Calculated properties

Formula; Symmetry; System; expt.; Theory; Cell volume per atom [Å3/atom]
Pd2CdSi; P21; -; -; r2SCAN; 16
iseite (Mn2Mo3O8); -; -; volume = 11.50 Å³/atom (diffraction); r²SCAN+U; 12
Hf8Nb24BC32; R3m; spin-unpolarized; -; r2SCAN; 11
bismuth tin telluride Bi2Sn3Te6; R-3m; -; -; r²SCAN+rVV10; 33
Cr3AlB4; Pmmm; -; volume = 8.83 Å³/atom (diffraction); r2SCAN; 9
yttrium titanium nitride Y5TiN4; C2/m; -; -; r2SCAN; 17
La11In8Ga12HfO48; F222; -; -; r²SCANh; 13
TiPdGe; Pnma; -; TiPdGe (P-62m): volume = 15.52 Å³/atom (293 K, diffraction); OFR2; 15